[Boltzmann equation in r2SCAN] KY2CuO4 in P-3m1, temperature: 300: isotropic average of the lattice thermal conductivity at 300 K at the r2SCAN level = 7.7 W m⁻¹ K⁻¹, lattice thermal conductivity along the least conductive direction at 300 K (BTE, r2SCAN) = 4.81 W m⁻¹ K⁻¹, max-to-min anisotropy ratio of the phonon thermal conductivity at 300 K from r²SCAN BTE calculations = 1.90, average phonon linewidth-to-frequency ratio at 300 K from the Boltzmann transport equation with r2SCAN = 1.9 %, coherence fraction κ_C/(κ_P + κ_C) at 300 K from r2SCAN BTE calculations = 3 %
[Boltzmann equation in r2SCAN] rhombohedral Y2O3 in R-3c, temperature: 300: isotropic average of the lattice thermal conductivity at 300 K at the r2SCAN level = 13.3 W m⁻¹ K⁻¹, lattice thermal conductivity along the least conductive direction at 300 K (BTE, r2SCAN) = 12.58 W m⁻¹ K⁻¹, max-to-min anisotropy ratio of the phonon thermal conductivity at 300 K from r²SCAN BTE calculations = 1.09, average phonon linewidth-to-frequency ratio at 300 K from the Boltzmann transport equation with r2SCAN = 1.6 %, coherence fraction κ_C/(κ_P + κ_C) at 300 K from r2SCAN BTE calculations = 2 %; vs measured: Y2O3 (Ia-3): thermal conductivity 14.8 W/(m K) (polycrystal, 99.99% dense, 295 K, laser flash)
[Boltzmann equation in r2SCAN] trigonal ZnMg2F6 in P321, temperature: 300: isotropic average of the lattice thermal conductivity at 300 K at the r2SCAN level = 5.33 W m⁻¹ K⁻¹, lattice thermal conductivity along the least conductive direction at 300 K (BTE, r2SCAN) = 5.26 W m⁻¹ K⁻¹, max-to-min anisotropy ratio of the phonon thermal conductivity at 300 K from r²SCAN BTE calculations = 1.02, mode-averaged phonon linewidth normalized by frequency at 300 K with the r2SCAN meta-GGA = 1.8 %, coherence fraction κ_C/(κ_P + κ_C) at 300 K from r2SCAN BTE calculations = 17 %
[Boltzmann equation in r2SCAN] rhombohedral AgSbO3 in R-3c, temperature: 300: isotropic average of the lattice thermal conductivity at 300 K at the r2SCAN level = 7.16 W m⁻¹ K⁻¹